DFT results

- L10 FePt [P4/mmm]: rSCAN density of states within about 0.2 eV of the Fermi level 0.625 states/eV per atom, mean Fermi velocity 5.313 10⁵ m/s, spin polarisation near the Fermi level -56.39 %, largest spin moment on one atom 3.227 μB [experimental value: ordered moment 2.8 μB (for Fe, by neutron diffraction, on a bulk sample)]
- HfTiI8 [P2]: SevenNet-l3i5+D3(BJ) (machine-learned potential) shear modulus (Hill average) 6.52 GPa, Young's modulus (Hill average) 16.67 GPa, Poisson's ratio (Hill average) 0.278
- Cr2Br5 [C2/c]: WC largest spin moment on one atom 3.411 μB
- NaSbSeTe [P3m1]: AM05 formation energy -0.38 eV per atom
- TiNbSi2 [Pmmm]: DFT (LDA) density of states within about 0.2 eV of the Fermi level 0.579 states/eV per atom, mean Fermi velocity 4.808 10⁵ m/s, shear modulus (Hill average) 65.51 GPa, Young's modulus (Hill average) 173.3 GPa, Poisson's ratio (Hill average) 0.323, longitudinal speed of sound in a polycrystal 6.684 km/s
- cotunnite (PbCl2), +2.25% biaxial strain in the (010) plane, other dimensions held: DFT (PBEsol) (remark: doubtful) mean electron effective mass 1.10 electron masses
- W3C [Pnma]: DFT (r2SCAN) density 17.93 g/cm³, mean distance to the nearest neighbour 2.175 Å, lattice constant a 5.554 Å, lattice constant b 7.553 Å, lattice constant c 4.978 Å, mean distance from the W site to its 2 nearest neighbours 2.204 Å
- SnBr4 [P21/c]: r2SCAN+D3(BJ) mean electron effective mass 0.73 electron masses
- CaAl2 [P6/mmm], started as P-3m1: rSCAN density of states within about 0.2 eV of the Fermi level 0.393 states/eV per atom
- ScAl3C3 [P63/mmc], +0.5% uniaxial strain along [0001]: CHGNet 0.3.0 (machine-learned potential) lowest optical phonon at the zone centre (negative if imaginary) -60.81 cm⁻¹
- Cd2SeTe [R3m]: DFT (PBEsol) volume 31.2 Å³ per atom
- ZrTi7N4 [Amm2]: DFT (r2SCAN) density of states within about 0.4 eV of the Fermi level 0.475 states/eV per atom
- tetragonal BaTiO3 [P4mm]: DFT (PBE) volume 13.4 Å³ per atom [experimental value: volume 12.81 Å³/atom (298 K, diffraction)]
- MnTiO2Br2 [Pmm2]: PBE+D2 (remark: doubtful: it includes the strain energy of another functional's geometry) formation energy -1.90 eV per atom
- NbSnTe4 [P3m1]: DFT (LDA) density of states within about 0.2 eV of the Fermi level 0.882 states/eV per atom
- Mg2AsF [R-3m], at 10 GPa: DFT (PBEsol) volume 14.4 Å³ per atom